According to r2SCAN meta-GGA, Fe$_4$ZrY [No. 216] has a V/N of 15.8 Å^3/atom.

At the r2SCAN+rVV10 level, PtIrLa$_4$Se$_2$ [No. 10] shows a V/N of 27.8 Å^3/atom.

At the r2SCAN meta-GGA level, ZnTa$_5$ [No. 65] shows a V/N of 17.4 Å^3/atom.

At the r2SCAN meta-GGA level, Sc2Mg3Zn2 [Cmmm] shows a V/N of 20.6 Å^3/atom.

When CH2CoO3 (R-3) is measured, the volume is 10.97 Å³/atom (295 K, diffraction). At the r2SCAN+U+rVV10 level, CH$_2$CoO$_3$ [No. 148] shows a V/N of 10.6 Å^3/atom.

At the r2SCAN+rVV10 level, ScAgSrTe$_3$ [No. 63] shows a V/N of 28.8 Å^3/atom.

At the r2SCAN meta-GGA level, Zr3V2Ga3 [P63/mcm] shows a V/N of 17.9 Å^3/atom.

At the r2SCAN+U+rVV10 level, the thallium tin vanadium iodide TlSnVI₆ [P312] shows a V/N of 40.2 Å^3/atom.

According to r2SCAN+rVV10, Tl$_6$SeS$_2$ [No. 12] has a V/N of 30.6 Å^3/atom.

At the r2SCAN+rVV10 level, BiAsO$_3$ [No. 14] shows a V/N of 14.9 Å^3/atom.

According to r2SCAN+rVV10, PaCdBr$_6$ [No. 12] has a V/N of 32.8 Å^3/atom.

In experiments on CdSm (Pm-3m), the volume is 27.44 Å³/atom (diffraction). At the r2SCAN meta-GGA level, CsCl-type CdSm shows a V/N of 27.3 Å^3/atom.